Simulation summary

With MACE-MPA-0 (machine-learned potential), we obtain for the zirconium platinum nickel silicide Zr2PtNiSi2 (P21/m, No. 11) a formation energy from the elements of -1.0 eV per atom.
Calculations on Al2Cs2Br3Cl3 (Fmm2, No. 42) (at the lattice parameters of Cs2Tl2Br3Cl3) with PBEsol+D3(BJ) (remark: doubtful: a control may not isolate what it is meant to, or may not be quite as described) yield a calculated min. direct gap of 2.286 eV.
With GGA-PBE, we obtain for PtAgCuAl intermetallic (Pmmm, No. 47) (+2% equibiaxial strain in (001), other strain components zero) a density of states within about 0.2 eV of the Fermi energy of 0.390 states/eV per atom, an average v_F of 6.779 10⁵ m/s, a strain energy E_s of 12.17 meV atom⁻¹ and a direction-averaged in-plane stress σ_ip (positive for tension) of 6.168 GPa.
With GGA-PBE, we obtain for MgPr2Ni2 (P4/mbm) a length of lattice vector a of 7.523 Å and a c of 3.915 Å. Measurements on MgPr2Ni2 (P4/mbm) find a = 7.544 Å (X-ray diffraction).